First-principles data

PBE gives Al2NP (P-6m2) (remark: doubtful: it includes the strain energy of another functional's geometry) a formation enthalpy of 0.17 eV/atom.
PBE gives tetragonal Na4RuO4 (I4/m) a formation enthalpy of -1.31 eV/atom.
revTPSS gives TiMn2 Laves phase a formation enthalpy of -0.27 eV/atom. As measured, TiMn2 (P63/mmc) has a formation enthalpy of -0.2997 eV/atom (298 K, drop calorimetry).
LAK gives SiO2 (Ima2) (remark: doubtful: it includes the strain energy of another functional's geometry) a formation enthalpy of -3.03 eV/atom. Experiment gives SiO2 (alpha quartz, P3121) a formation enthalpy of -910.7 kJ/mol (single crystal, 298.15 K).
PET-MAD-S 1.6 (machine-learned potential) gives trigonal ordered In0.5Sc0.5N (P3m1) (P3m1 order with 12% unlike pairs) a formation enthalpy of -1.05 eV/atom.
PET-MAD-S 1.6 (machine-learned potential) gives YGa2N3 (P-3m1) a formation enthalpy of -0.69 eV/atom.
PBEsol gives tetragonal VNbS4 (I-4m2) a formation enthalpy of -0.82 eV/atom.
MACE-MPA-0 (machine-learned potential) gives tetragonal KFe2BiAs (I4mm) a formation enthalpy of -0.07 eV/atom.
LAK predicts that trigonal WHf2SiO8 (P3m1) (remark: doubtful: it includes the strain energy of another functional's geometry) has a formation enthalpy of -2.84 eV/atom.
MACE-MPA-0 (machine-learned potential) predicts that rhombohedral InSbSeTe2 (R3m) (remark: doubtful: it includes the strain energy of another functional's geometry) has a formation enthalpy of -0.27 eV/atom.
PBE predicts that orthorhombic Nd3Ni2Sn7 (Cmmm) has a formation enthalpy of -0.57 eV/atom.
PBEsol predicts that monoclinic MgZn4CdS6 (C2) has a formation enthalpy of -0.87 eV/atom.
PET-MAD-S 1.6 (machine-learned potential) gives monoclinic HfWSi4 (C2/m) a formation enthalpy of -0.29 eV/atom.
PET-OMat-S (machine-learned potential) gives MnZn3 (Pm-3m) (remark: not the ground state) a formation enthalpy of -0.06 eV/atom.
PET-MAD-S 1.6 (machine-learned potential) predicts that tetragonal LiCu4PAs2 (P4/mmm) has a formation enthalpy of -0.03 eV/atom.
PW91 gives Ge3Si (Cm) (remark: doubtful: it includes the strain energy of another functional's geometry) a formation enthalpy of 0.02 eV/atom.
PBEsol predicts that a sheet of Sc6SSe4Te4 has a formation enthalpy of -1.45 eV/atom.
PBE predicts that tetragonal Mg3NiBi (P4_2/mnm) has a formation enthalpy of -0.09 eV/atom.
PET-MAD-S 1.6 (machine-learned potential) predicts that hexagonal BiNbSe4 (P-6m2) (remark: doubtful: it includes the strain energy of another functional's geometry) has a formation enthalpy of -0.40 eV/atom.
revTPSS predicts that monoclinic Pt3CoGeSi3 (Pm) (remark: doubtful: it includes the strain energy of another functional's geometry) has a formation enthalpy of -0.63 eV/atom.
LDA predicts that monoclinic ordered WReSe3.5Te0.5 (Pm) (remark: doubtful: it includes the strain energy of another functional's geometry) has a formation enthalpy of -0.37 eV/atom.
r2SCAN predicts that tetragonal HfSnO4 (P-42_1m) has a formation enthalpy of -2.87 eV/atom.
SevenNet-l3i5 (machine-learned potential) predicts that tetragonal BaSrIrO4 (I4mm) has a formation enthalpy of -1.89 eV/atom.
PBE predicts that trigonal TaWTi (P3m1) has a formation enthalpy of 0.30 eV/atom.